compound  space group  case  measured  functional  remark  result
Sr2ZrSnO6  P4/m  +1% biaxial strain in the (001) plane  -  PBE  -  reciprocal of the direction-averaged inverse hole effective mass 1.173 m0
hexagonal Zr3C2 (zirconium carbide)  P6_3/mmc, hexagonal  pressurized to 8 GPa  -  PBEsol  -  theoretical energy band gap 0.00 eV
CdI2-type magnesium dibromide  -  biaxially strained by -0.5% in the (0001) plane  -  PBE+D3(BJ)  -  ε_⊥ (normal to the (0001) plane) 0.296 %
orthorhombic CSi7  Amm2, orthorhombic  uniaxial strain ∥ [010]: +0.5%  -  GFN1-xTB (tight binding)  -  density of states N(E) averaged over approximately E_F ± 0.2 eV 0.131 states/eV per atom; strain energy per atom 0.222 meV per atom; σ (uniaxial, tension positive) 0.718 GPa
W2CoNi  Pmmm  +0.75% biaxial strain in the (001) plane  -  revTPSS  -  theoretical energy band gap 0.00 eV
Mg2CdCaS4  Cm  -  -  PBE  -  ΔH_f -1.30 eV per atom
trigonal BaSb2O6 (barium metaantimonate)  P-31m, trigonal  biaxially strained by -1.2% in the (11-20) plane  -  HSE06@PBE  -  theoretical energy band gap 4.74 eV
tetragonal Ru-Rh-Al compound RuRhAl2  P4/mmm, tetragonal  -  -  LDA  -  volume per atom 12.9 Å³/atom
tetragonal In2CO  P4/mmm, tetragonal  -  -  MACE-MPA-0 (machine-learned potential)  -  bulk elastic modulus 134 GPa
tetragonal WAs2 (tungsten diarsenide)  I4/mmm, tetragonal  -  -  MS2  -  lowest Γ-point phonon frequency excluding acoustic modes (imaginary reported as negative) 123.1 cm⁻¹
Li3BIn  Pm-3m  -  -  PBE  -  ΔH_f 0.33 eV per atom
WMoN2  Imm2  +3.6% biaxial strain in the (001) plane, other dimensions held  -  PBE  -  average nearest-neighbour interatomic distance 2.203 Å; minimum distance from W to its nearest neighbors 2.228 Å; maximum first-shell W–neighbour separation r_max 2.266 Å
tetragonal ZrNbO4 (zirconium niobium oxide)  P-4m2, tetragonal  -  -  MACE-MPA-0 (machine-learned potential)  without LO-TO splitting  highest-frequency Γ mode without LO–TO splitting 566 cm⁻¹
orthorhombic SrTiO3 (strontium titanium trioxide)  Amm2, orthorhombic  same cell size and shape as BaTiO3  unstrained SrTiO3 (cubic perovskite, Pm-3m): highest zone-centre phonon = 546 cm⁻¹ (earlier experimental reports)  PBE  without LO-TO splitting  highest-frequency Γ mode without LO–TO splitting 566 cm⁻¹
monoclinic Sc5Al2N7 (scandium aluminum nitride)  C2/m, monoclinic  -  -  PET-OMAD-S (machine-learned potential)  -  lowest Γ-point phonon frequency excluding acoustic modes (imaginary reported as negative) 145.4 cm⁻¹
trigonal NbWSe2Te2  P3m1, trigonal  uniaxial strain ∥ [1-100]: +2.4%  -  rev-vdW-DF2  -  volume per atom 23.9 Å³/atom
GeSe (germanium(II) selenide)  -  nanosheet, +2% in-plane uniaxial strain perpendicular to the shortest lattice vector  -  PBEsol  -  strain energy per atom 0.903 meV per atom; 2D uniaxial stress σ (positive in tension) 0.430 N/m
InCu7O4  C2/m  +2.25% biaxial strain in the (001) plane, other dimensions held  -  PBEsol  -  lowest Γ-point phonon frequency excluding acoustic modes (imaginary reported as negative) 37.26 cm⁻¹
monoclinic In2O3 (diindium trioxide)  C2/m, monoclinic  -  In2O3 (cubic bixbyite, Ia-3): band gap = 2.9 eV (indirect)  LDA  -  theoretical energy band gap 0.74 eV
antiperovskite Sc3InN  Pm-3m, cubic  -  -  PET-OMat-S (machine-learned potential)  -  ΔH_f -1.15 eV per atom
monoclinic Ti-Nb-Al compound TiNbAl6  C2/m, monoclinic  biaxially strained by +1% in the (100) plane  -  PBE  -  density of states N(E) averaged over approximately E_F ± 0.2 eV 0.335 states/eV per atom
A15 Mo3Ir  -  -  -  r2SCAN  -  density of states N(E) averaged over approximately E_F ± 0.2 eV 1.136 states/eV per atom
trigonal In3P2Sb  P3m1, trigonal  biaxially strained by -1% in the (0001) plane  -  PET-OMAD-S (machine-learned potential)  -  volume per atom 27.8 Å³/atom
WC-type tantalum(III) nitride  -  -  -  LDA  -  density of states N(E) averaged over approximately E_F ± 0.2 eV 0.038 states/eV per atom
rhombohedral Pb3Ge2Te5  R-3m, rhombohedral  biaxially strained by -1% in the (10-10) plane  -  PET-OMat-S (machine-learned potential)  -  strain energy per atom 1.374 meV per atom; average in-plane stress (σ_xx + σ_yy)/2 (tensile > 0) -0.706 GPa
cubic Mo-Ti-Al compound MoTi2Al  Fm-3m, cubic  -  -  PBEsol  -  volume per atom 15.5 Å³/atom
trigonal CdZnS2 (cadmium zinc sulfide)  P3m1, trigonal  -  -  PBEsol  -  theoretical min. direct gap 1.283 eV
trigonal ScYAl2O6 (scandium yttrium aluminum oxide)  P-3m1, trigonal  -3% equibiaxial strain in (0001), other strain components zero  -  PBE  -  average nearest-neighbour interatomic distance 1.909 Å; minimum distance from O to its nearest neighbors 1.833 Å; maximum first-shell O–neighbour separation r_max 1.881 Å
Cd4Hg4S7Se  Pm  +1% biaxial strain in the (001) plane  -  HSE06  -  theoretical energy band gap 1.10 eV
double perovskite Ca2TiSiO6  -  -  volume = 10.17 Å³/atom (diffraction)  rigid-ion Morse (force field)  -  volume per atom 10.5 Å³/atom
orthorhombic MoCoB (molybdenum cobalt boride)  Pnma, orthorhombic  biaxially strained by -0.5% in the (010) plane  unstrained MoCoB (Pnma): volume = 10.39 Å³/atom (diffraction)  PBE  -  volume per atom 10.2 Å³/atom
monoclinic NaAuBr3 (sodium gold bromide)  C2/m, monoclinic  -  -  PBE  doubtful  reciprocal of the direction-averaged inverse hole effective mass 0.330 m0